Al$_4$SbP$_3$ in P$\bar{4}$3m was studied in DFT-PBEsol, where its formation enthalpy equals -0.40 eV per atom.
β-LiAl (at 10 GPa) was studied in DFT (LDA), where its V/N equals 13.3 Å3/atom.
Experiment gives CdS (F-43m) a volume of 24.81 Å³/atom (diffraction). Within DFT-PBEsol, zinc-blende CdS in F-43m is found to have a V/N of 24.8 Å3/atom.
TaMoN in P4/nmm was studied in DFT-PBEsol (remark: without LO-TO splitting), where its maximum zone-center phonon frequency (no LO-TO splitting) equals 598 cm^-1.